First-principles data

[DFT-r2SCAN] Zn6SeTe5 (Pm), neutral zinc vacancy (site 2 of 6), 24 atoms/cell: calculated largest E_g near the Fermi energy = 1.601 eV, calculated HOMO-LUMO energy gap ΔE_HL = 0.000 eV
[DFT-PBEsol] NbPd2, thin (010)-oriented layer, with a thickness of about 10 Å: near-Fermi-level density of states (DOS, window half-width ≈ 0.2 eV) = 0.882 states/eV per atom
[DFT-r2SCAN] ZrTiI4, neutral titanium-on-zirconium antisite in a sheet, 36 atoms/cell: ionization potential (IP) = 4.32 eV
[HSEsol] IrCuZnGa, thin (100)-oriented layer, approximately 10 Å thick, with Li on the outermost Cu sites (remark: doubtful): near-Fermi-level density of states (DOS, window half-width ≈ 0.2 eV) = 0.258 states/eV per atom
[WC] NaMg2AlS4 (I-42m): elastic stiffness coefficient c44 = 24.88 GPa, ν_VRH = 0.353, polycrystalline longitudinal sound velocity = 5.101 km/s, polycrystalline shear wave velocity = 2.430 km/s, θ_D from elastic constants = 287.7 K
[DFT-r2SCAN] Ti3SnC(100) slab (P4/mbm), 11.8 Å thin film: work function φ = 2.85 eV
[DFT-r2SCAN] Y2MnS4 (I41/amd), In substituting for Y, 1 in 8: calculated largest E_g near the Fermi energy = 1.597 eV, calculated HOMO-LUMO energy gap ΔE_HL = 1.597 eV
[DFT-PBEsol] Mn4AlZn3 (I4/mmm): bulk modulus K = 132 GPa
[DFT-PBEsol] MgAc2O4(100) slab (I4/mmm), 9.8 Å thin film: γ_surf = 1.16 J/m²
[RS-DDH] Y3TaO7 (Cmcm), hafnium-on-tantalum substitution, substituted fraction x = 1/4: calculated HOMO-LUMO energy gap ΔE_HL = 0.000 eV, highest spin moment of any atom = 0.274 Bohr magnetons
[DFT-PBEsol] ZnTe, sodium-on-zinc substitution, substituted fraction x = 1/16: ΔE_sub = 0.50 eV
[r²SCAN+D3(BJ)-ATM] Cs2MoBr6 (Fm-3m), neutral helium interstitial, relative to the pure elements, supercell of 36 atoms (remark: doubtful: it includes the strain energy of another functional's geometry): E_form = 0.16 eV
[DFT-HSE06] Pd3NiSb8(0001) slab (R-3), 7.4 Å thin film (remark: doubtful: it includes the strain energy of another functional's geometry): γ_surf = 0.95 J/m²
[DFT-PBEsol] Hf4PtGa3 (Pmm2): near-Fermi-level density of states (DOS, window half-width ≈ 0.4 eV) = 0.588 states/eV per atom
[MACE-MPA-0 (machine-learned potential)] HfZr2Ti3N6 (P2/m), B substituting for N (next to 4 Ti and 2 Zr), 1 in 12: ΔE_sub = 1.54 eV
[DFT-r2SCAN] CaZnAl (Imm2), (100) surface, 6.8 Å film: mean nearest-neighbour distance = 2.804 Å, film thickness (nucleus to nucleus) = 4.884 Å, min. internuclear distance = 2.634 Å
[WC] V2RhPt3(110) slab (Pmm2), 6.6 Å thin film: work function φ = 5.13 eV
[mBEEF] arsenopyrite-type FeAsSe (remark: doubtful: it includes the strain energy of another functional's geometry): formation energy = -0.30 eV/atom
[DFT-r2SCAN] BaSr3Hf2Se8 (Pm) (remark: doubtful: the cell and its end members may not have kept one structure): formation energy referenced to the P21/m phases of Ba2HfSe4 and Sr2HfSe4 = 10.70 meV atom⁻¹
[SevenNet-0 (machine-learned potential)] Cu2SiO3 (Cmc21): Voigt–Reuss–Hill shear modulus = 20.76 GPa, E_VRH = 55.25 GPa, ν_VRH = 0.331, polycrystalline longitudinal sound velocity = 4.328 km/s, polycrystalline shear wave velocity = 2.178 km/s, θ_D from elastic constants = 310.5 K
[DFT-r2SCAN] NiPS (Pca21): V/N = 14.1 A^3/atom; vs measured: NiPS (P213): volume = 14.16 Å³/atom (diffraction)
[r²SCAN+rVV10] NbWO4 (I41md), (110) surface, 9.8 Å film: near-Fermi-level density of states (DOS, window half-width ≈ 0.2 eV) = 0.254 states/eV per atom
[DFT-r2SCAN] Pd8Si2S (P-1), neutral silicon vacancy, 33 atoms/cell: near-Fermi-level density of states (DOS, window half-width ≈ 0.4 eV) = 0.437 states/eV per atom
[TASK] LuMnO3 (Pnma) (remark: doubtful): calculated largest E_g near the Fermi energy = 0.438 eV; vs measured: LuMnO3 (P63cm): band gap = 1.1 eV (single crystal, onset of optical conductivity)
[DFT-r2SCAN] TiAu9(010) slab (C2/m), 8.0 Å thin film: γ_surf = 1.26 J/m²
[DFT-r2SCAN] Fe2CoPt3Ni2 (Pmmm), manganese-on-iron substitution, substituted fraction x = 1/8: ΔE_sub = -0.53 eV
[DFT-PBEsol] CN5H4Cl (Cc), tellurium-on-chlorine substitution, substituted fraction x = 1/4: lattice parameter a = 5.474 Å, b-axis lattice constant = 10.78 Å, c = 10.11 Å, average distance from the impurity site to the 4 nearest atoms = 2.463 Å, atomic volume change ΔΩ/Ω_0 = 4.711 %
[DFT-r2SCAN] Sr2Pt3Ga4Sn (P-4m2), neutral Ga vacancy (site 1 of 3), 30-atom cell: near-Fermi-level density of states (DOS, window half-width ≈ 0.4 eV) = 0.417 states/eV per atom
[DFT-PBEsol] HCoOCl (P63mc): V/N = 12.0 A^3/atom
[DFT (LDA)] C11b Cr2Al, titanium-on-chromium substitution, substituted fraction x = 1/18: near-Fermi-level density of states (DOS, window half-width ≈ 0.4 eV) = 0.802 states/eV per atom
[DFT-HSE06] Cd7ZnS2Se6 (Pm): calculated largest E_g near the Fermi energy = 1.617 eV, calculated HOMO-LUMO energy gap ΔE_HL = 1.617 eV
[DFT-HSE06] Cd6S4SeTe (P1): calculated largest E_g near the Fermi energy = 1.261 eV, calculated HOMO-LUMO energy gap ΔE_HL = 1.261 eV